Calculated properties

With PBEsol, we obtain for YIrSi$_{3}$ (space group I4mm) (remark: without LO-TO splitting) a maximum zone-center phonon frequency (no LO-TO splitting) of 427 cm⁻¹.
Calculations on MnPt$_{4}$ (space group I4/m) with r2SCAN (remark: not the ground state; without LO-TO splitting) yield a maximum zone-center phonon frequency (no LO-TO splitting) of 197 cm⁻¹.
Calculations on B$_{3}$AlP$_{3}$As (space group Amm2) with r2SCAN (remark: without LO-TO splitting) yield a maximum zone-center phonon frequency (no LO-TO splitting) of 711 cm⁻¹.
Calculations on BaAg$_{2}$P$_{2}$ (space group I4/mmm) (on the lattice of BaCu2P2) with PBEsol (remark: without LO-TO splitting) yield a maximum zone-center phonon frequency (no LO-TO splitting) of 247 cm⁻¹.
With PBEsol, we obtain for MgBeSi$_{2}$P$_{4}$ (space group I$\bar{4}$) (remark: without LO-TO splitting) a maximum zone-center phonon frequency (no LO-TO splitting) of 524 cm⁻¹.
Calculations on RbKO (space group R$\bar{3}$m) with PBEsol (remark: without LO-TO splitting) yield a maximum zone-center phonon frequency (no LO-TO splitting) of 281 cm⁻¹.
Calculations on Ca2HgP2 (space group I4/mmm) with BLYP (remark: without LO-TO splitting) yield a maximum zone-center phonon frequency (no LO-TO splitting) of 326 cm⁻¹.
With r2SCAN, we obtain for Hf$_{2}$GeN$_{4}$ (space group I$\bar{4}$2d) (+2.4% uniaxial strain along [001], other dimensions held) (remark: without LO-TO splitting) a maximum zone-center phonon frequency (no LO-TO splitting) of 781 cm⁻¹.
Calculations on PdAu$_{2}$Cu$_{9}$ (space group P$\bar{3}$m1) with r2SCAN (remark: without LO-TO splitting) yield a maximum zone-center phonon frequency (no LO-TO splitting) of 231 cm⁻¹.
Calculations on Mg2Cd2ZnTe5 (space group R3m) with PBEsol (remark: without LO-TO splitting) yield a maximum zone-center phonon frequency (no LO-TO splitting) of 276 cm⁻¹.
With PET-OMAD-S+D3(BJ) (machine-learned potential), we obtain for In$_{5}$P$_{4}$Sb (space group Cm) (+1% uniaxial strain along [100]) (remark: without LO-TO splitting) a maximum zone-center phonon frequency (no LO-TO splitting) of 336 cm⁻¹.
Calculations on A15 V$_{3}$Ir (+0.75% shear strain between [001] and [110]) with r2SCAN (remark: doubtful: the differences between the cells may be largely numerical noise or rounding; without LO-TO splitting) yield a maximum zone-center phonon frequency (no LO-TO splitting) of 345 cm⁻¹.
With PET-OMat-S (machine-learned potential), we obtain for Mo$_{2}$GaC (space group R$\bar{3}$m) (on the lattice of Cr2GaC) (remark: without LO-TO splitting) a maximum zone-center phonon frequency (no LO-TO splitting) of 753 cm⁻¹.
With rVV10, we obtain for Mg$_{2}$HgI$_{4}$ (space group R$\bar{3}$m) (remark: without LO-TO splitting) a maximum zone-center phonon frequency (no LO-TO splitting) of 278 cm⁻¹.
With r2SCAN, we obtain for CsRb$_{3}$TeHI (space group Imm2) (remark: without LO-TO splitting) a maximum zone-center phonon frequency (no LO-TO splitting) of 712 cm⁻¹.
Calculations on Ba4GeP (space group P4/mmm) (+1.8% shear strain between [110] and [001]) with r2SCAN (remark: without LO-TO splitting) yield a maximum zone-center phonon frequency (no LO-TO splitting) of 187 cm⁻¹.
With HSE06+D3(BJ), we obtain for ZrMo$_{2}$O$_{8}$ (space group C2/m) (+2.25% shear strain between [100] and [010]) (remark: without LO-TO splitting) a maximum zone-center phonon frequency (no LO-TO splitting) of 1045 cm⁻¹.
With PET-OMat-S+D3(BJ) (machine-learned potential), we obtain for stannite Cu$_{2}$CdGeSe$_{4}$ (space group I$\bar{4}$2m) (-0.8% uniaxial strain along [100]) (remark: without LO-TO splitting) a maximum zone-center phonon frequency (no LO-TO splitting) of 267 cm⁻¹. Experiment gives unstrained Cu2CdGeSe4 (Pmn21) a highest zone-centre phonon of 277 cm⁻¹ (powder, 295 K, micro-Raman).
With r2SCAN, we obtain for C49 ZrSi$_{2}$ (-2% biaxial strain in the (001) plane) (remark: without LO-TO splitting) a maximum zone-center phonon frequency (no LO-TO splitting) of 460 cm⁻¹.
Calculations on B11 TiAg (space group P4/nmm) with EAM (force field) (remark: without LO-TO splitting) yield a maximum zone-center phonon frequency (no LO-TO splitting) of 258 cm⁻¹.
Calculations on MgSc$_{2}$InN (space group P4/mmm) with PBEsol (remark: without LO-TO splitting) yield a maximum zone-center phonon frequency (no LO-TO splitting) of 482 cm⁻¹.
With r2SCAN, we obtain for TaFe$_{4}$Pd (space group F$\bar{4}$3m) (remark: without LO-TO splitting) a maximum zone-center phonon frequency (no LO-TO splitting) of 430 cm⁻¹.
Calculations on Hf$_{3}$ZrO$_{8}$ (space group P$\bar{4}$3m) with PET-OMat-S (machine-learned potential) (remark: without LO-TO splitting) yield a maximum zone-center phonon frequency (no LO-TO splitting) of 712 cm⁻¹.
Calculations on SrNa$_{2}$SiS$_{3}$Se (space group Cm) with r2SCAN (remark: without LO-TO splitting) yield a maximum zone-center phonon frequency (no LO-TO splitting) of 518 cm⁻¹.
Calculations on ZnNbCu$_{4}$ (space group F$\bar{4}$3m) with r2SCAN (remark: without LO-TO splitting) yield a maximum zone-center phonon frequency (no LO-TO splitting) of 372 cm⁻¹.
With PBEsol, we obtain for LaZrCo$_{2}$Pb$_{2}$ (space group P$\bar{3}$m1) (remark: without LO-TO splitting) a maximum zone-center phonon frequency (no LO-TO splitting) of 205 cm⁻¹.
With r2SCAN, we obtain for Al$_{5}$N$_{2}$P$_{3}$ (space group R3m) (remark: without LO-TO splitting) a maximum zone-center phonon frequency (no LO-TO splitting) of 749 cm⁻¹.
With PBEsol, we obtain for MgLaIr$_{2}$Ge$_{2}$ (space group P$\bar{3}$m1) (remark: without LO-TO splitting) a maximum zone-center phonon frequency (no LO-TO splitting) of 337 cm⁻¹.
With PBEsol, we obtain for Mg4ZnO5 (space group R-3m) (at 6 GPa) (remark: without LO-TO splitting) a maximum zone-center phonon frequency (no LO-TO splitting) of 691 cm⁻¹.
With PBEsol, we obtain for Ba$_{2}$Zn$_{2}$Sb$_{2}$O (space group P6$_{3}$/mmc) (remark: without LO-TO splitting) a maximum zone-center phonon frequency (no LO-TO splitting) of 497 cm⁻¹.
Calculations on MgHfO$_{3}$ (space group C2/m) with r²SCAN+D3(BJ) (remark: without LO-TO splitting) yield a maximum zone-center phonon frequency (no LO-TO splitting) of 733 cm⁻¹.
Calculations on theta-Al$_{2}$O$_{3}$ (-2% biaxial strain in the (001) plane) with r2SCAN (remark: without LO-TO splitting) yield a maximum zone-center phonon frequency (no LO-TO splitting) of 851 cm⁻¹. Experiment gives unstrained Al2O3 (corundum, R-3c) a highest zone-centre phonon of 751 cm⁻¹ (ceramic, Raman backscattering).